DFT results

[CHGNet 0.3.0 (machine-learned potential)] K2NiF4-type Sr₂ZrO₄: lowest zone-center optical phonon frequency (negative if imaginary) = -136.6 cm⁻¹
[GW (G0W0 from PBEsol)] rutile titanium dioxide, (001) plane strained biaxially by +2.4%: computed bandgap = 3.32 eV; vs experimental value: unstrained TiO2 (rutile, P42/mnm): band gap 3.0 eV (bulk)
[PET-OMat-S (machine-learned potential)] MnNbGa₂ in Pmn2₁ (remark: not the ground state): E_form = -0.14 eV atom⁻¹
[HSE06@PBE] PbGeO₂ in Cmc2₁: computed min. direct gap = 2.632 eV
[PET-OMat-S (machine-learned potential)] Cs₂MnS₂ in Ibam: E_form = -0.99 eV atom⁻¹
[PBE] YLuTa₂O₈ in P2 (remark: doubtful: it includes the strain energy of another functional's geometry): E_form = -3.39 eV atom⁻¹
[PBE] AlScN2 in P4/mmm: E_form = -1.41 eV atom⁻¹
[LDA] sodium fluoride in P6₃/mmc: volume per atom = 14.0 Å^3/atom; vs experimental value: NaF (Fm-3m): volume 12.49 Å³/atom (341 K, diffraction)
[PBEsol] Rb₂PdAgF₆ in I4/mmm, under uniaxial strain of -1% in the [001] direction: computed bandgap = 0.00 eV
[PBEsol] AlInN₂ in R3̄m: mean electronic dielectric constant ε_∞ = 7.213
[PBEsol] ZrPtS₂Se₂, 2D sheet, in-plane ε_xx = ε_yy = +0.75%: lowest zone-center optical phonon frequency (negative if imaginary) = 75.07 cm⁻¹
[GW (G0W0 from PBE)] MoSSe in P-6m2, +1.5% biaxial strain in the (0001) plane: computed bandgap = 0.81 eV; vs experimental value: MoSSe (P3m1): optical gap 1.78 eV (film, 1 layer, 0 K, photoluminescence of the neutral exciton)
[r2SCAN] SnGe in I4̄m2: volumetric mass density = 5.506 g/cm^3, mean nearest-neighbor separation = 2.620 angstrom, lattice parameter along the a axis = 4.327 angstrom, c-axis lattice parameter = 18.49 angstrom, mean Sn-site bond distance (CN = 4) = 2.739 angstrom
[PET-MAD-S 1.6 (machine-learned potential)] HfSiC₂ in R3m (remark: doubtful: the cell is unstable against strain in DFT): bulk elastic modulus = 159 GPa
[r2SCANh] TiSiO4 in P63mc: computed min. direct gap = 5.359 eV
[r2SCAN] Ta₄NbVN₆ in P6̄, pressurized to 2.5 GPa: lattice parameter along the a axis = 5.159 angstrom, c-axis lattice parameter = 5.733 angstrom, volumetric mass density = 11.96 g/cm^3, mean nearest-neighbor separation = 2.064 angstrom, min. V–1NN distance = 2.119 angstrom, maximum first-shell V–neighbour separation r_max = 2.119 angstrom